First-principles data

MACE-MPA-0 (machine-learned potential) run on InBi2Se4 (Pbam) (remark: doubtful: it relaxed to a cell whose proportions differ from the given one's by over 8%) finished: lowest optical phonon at the zone centre (negative if imaginary) = 26.24 cm⁻¹
r²SCAN run on RbTlSc2Se4 (P-6m2) finished: computed smallest direct gap = 2.044 eV
TASK run on InSnCrCl6 (P3) finished: net moment = 0.33 μB/atom
SevenNet-0 (machine-learned potential) run on NbMn8Ru3 (P3m1) finished: volume = 12.2 Å³/atom
MS-PBEl run on PtSbS (P2_13) finished: density of states within about 0.4 eV of the Fermi level = 0.413 states/eV per atom
evGW0@r2SCAN run on La4PdO8 (Cmmm) finished: computed smallest direct gap = 3.479 eV
r²SCAN run on AlAu5P (P4/mmm) finished: volume = 17.6 Å³/atom
GGA-PBEsol run on fct FePt finished: density of states within about 0.2 eV of the Fermi level = 0.647 states/eV per atom, mean Fermi velocity = 5.121 10⁵ m/s, spin polarisation near the Fermi level = -34.84 %, largest spin moment on one atom = 2.855 μB, magnetocrystalline anisotropy (positive for an easy axis) = 1.469 meV/atom, magnetocrystalline anisotropy per volume (positive for an easy axis) = 17.55 MJ/m³; vs lab value: ordered moment 2.8 μB (for Fe, by neutron diffraction, on a bulk sample); FePt (L1_0, P4/mmm): magnetic anisotropy constant 7 MJ/m³ (K1)
EAM (force field) run on Co3PtNi4 (P4/mmm) finished: volume = 11.4 Å³/atom
r²SCAN run on CaPd5AlGa (Cmmm) finished: energy of formation = -0.75 eV/atom
r2SCAN+D3(BJ) run on C3H5N3O8 (Cmc2_1), at 2 GPa (remark: doubtful: two programs disagree under rVV10) finished: mean electron mass = 6.37 m_e
MACE-MPA-0 (machine-learned potential) run on Ca2GeS4 (P2_1/m) finished: lowest optical phonon at the zone centre (negative if imaginary) = -78.98 cm⁻¹